First-principles data

Task: estimate the HSE06@PBE result for M'-YTaO4 (P2/c).
Answer: theoretical energy gap 5.93 eV
Measurements on YTaO4 (P2/c) find an optical gap of 5.1 eV (at an unstated temperature, from absorption and luminescence, on a powder).

Q: What does optB88-vdW give for CoNi₂PtSi₄ (Pm) (-1% uniaxial strain along [001])?
A: The theoretical energy gap is 0.00 eV.